With r2SCAN+rVV10, we obtain for monoclinic Rb2CdU2Se6 (C2/m, #12) a spontaneous magnetization of 0.13 T and a spin polarisation at the Fermi level of 100 %.

Calculations on Cr3Rh4Ga (I4/mmm) with r2SCAN yield a bulk resistivity times mean free path along the axis where the product is largest of 19.8 ×10⁻¹⁶ Ω m².

With r2SCAN, we obtain for triclinic BaSrLaBiO6 (P-1, #2) an elastic constant C11 of 179 GPa, an elastic constant C12 of 99.0 GPa, an elastic constant C13 of 76.7 GPa, an elastic constant C22 of 180 GPa, an elastic constant C23 of 69.4 GPa and an elastic constant C33 of 196 GPa.

Calculations on tetragonal BaCa2LaPt (P4/mmm, #123) with r2SCAN yield a minimum La–Pt interatomic distance of 2.82 Å, a minimum Ca–Pt interatomic distance of 2.94 Å and a minimum Ba–Ca interatomic distance of 4.07 Å.

Calculations on monoclinic Cs3La2PuTe6 (C2/m, #12) with r2SCAN+rVV10 yield a density-of-states mass of conduction electrons of 12 m_0, a 300 K effective density of conduction-band states N_C of 1.1e+21 per cm³, an energy of the next same-spin conduction band above the lowest conduction band of 0.00 eV, an energy of the opposite-spin conduction band minimum above the CBM of 0.67 eV, a m_h of 6.2 m_0 and a m_dh* of 2.4 m_0.

Calculations on tetragonal dicalcium ruthenate (Ca2RuO4) (I4/mmm, #139) with r2SCAN yield an on-site magnetic moment m_Ru of 1.08 μB. In the lab, Ca2RuO4 (S-Pbca (insulating)) shows an ordered moment of 1.3 μB (for Ru, neutron powder diffraction).

With r2SCAN, we obtain for trigonal SrLaIrO6 (P-31c, #163) a minimum Ir–O interatomic distance of 1.90 Å, a minimum La–O interatomic distance of 2.39 Å and a minimum Sr–O interatomic distance of 2.52 Å.

With r2SCAN+U, we obtain for orthorhombic Ba4MnRuO8 (Cmmm, #65) a c-axis electron effective mass of 0.40 m_0 and an effective electron mass in the a direction of 0.40 m_0.

Calculations on monoclinic LaCoAl11 (C2/m, #12) with r2SCAN yield an electric field gradient (EFG) V_zz at lanthanum nuclei of -2.27 ×10²¹ V/m², an EFG asymmetry parameter η at the La site of 0.01, a modulus of the lanthanum nuclear quadrupole coupling e²Qq/h of 11.3 MHz, a highest nuclear quadrupole resonance frequency of lanthanum of 2.42 MHz, an electric field gradient (EFG) V_zz at cobalt nuclei of 1.12 ×10²¹ V/m² and an EFG asymmetry parameter η at the Co site of 0.78.

With r2SCAN, we obtain for marcasite-type ruthenium dinitride an interband part of Im ε(ω) at a photon energy of 0.5 eV of 54, an interband part of Im ε(ω) at a photon energy of 0.75 eV of 36, an interband part of Im ε(ω) at a photon energy of 1 eV of 26, an interband part of Im ε(ω) at a photon energy of 1.25 eV of 26, an interband part of Im ε(ω) at a photon energy of 1.5 eV of 27 and an interband part of Im ε(ω) at a photon energy of 2 eV of 26.

With r2SCAN, we obtain for tetragonal Hf8RhCu3 (P4/mmm, #123) an interband part of Im ε(ω) at a photon energy of 3 eV of 17 and an interband part of Im ε(ω) at a photon energy of 5 eV of 10.

Calculations on hexagonal Y2PdSi3 (P6/mmm, #191) with r2SCAN yield an elastic constant C11 of 250 GPa, an elastic constant C12 of 91.1 GPa, an elastic constant C13 of 48.6 GPa, an elastic constant C33 of 153 GPa and an elastic constant C44 of 59.9 GPa.

Calculations on monoclinic Mn2TiSe4 (Cm, #8) with r2SCAN yield a bulk resistivity times mean free path along the axis where the product is largest of 576 ×10⁻¹⁶ Ω m² and a charge-current spin polarization P_j of 24 %.

Calculations on cubic Sr2FeHfO6 (Fm-3m, #225) with r2SCAN+U yield a magnetization M of 0.0 μB/atom.

Calculations on Pd4Si (Cmmm) with r2SCAN yield a n(Pd 4d) per atom summed over filled states of 9.3, a mean energy of the filled palladium 4d states measured from the Fermi level of -2.93 eV, a n(Si 3p) per atom summed over filled states of 2.6 and a mean energy of the filled silicon 3p states measured from the Fermi level of -4.55 eV.

With r2SCAN+rVV10, we obtain for monoclinic Rb3LaU2S6 (C2/m, #12) an electric field gradient (EFG) V_zz at lanthanum nuclei of 6.87 ×10²¹ V/m², an EFG asymmetry parameter η at the La site of 0.02, a modulus of the lanthanum nuclear quadrupole coupling e²Qq/h of 34.2 MHz and a highest nuclear quadrupole resonance frequency of lanthanum of 7.33 MHz.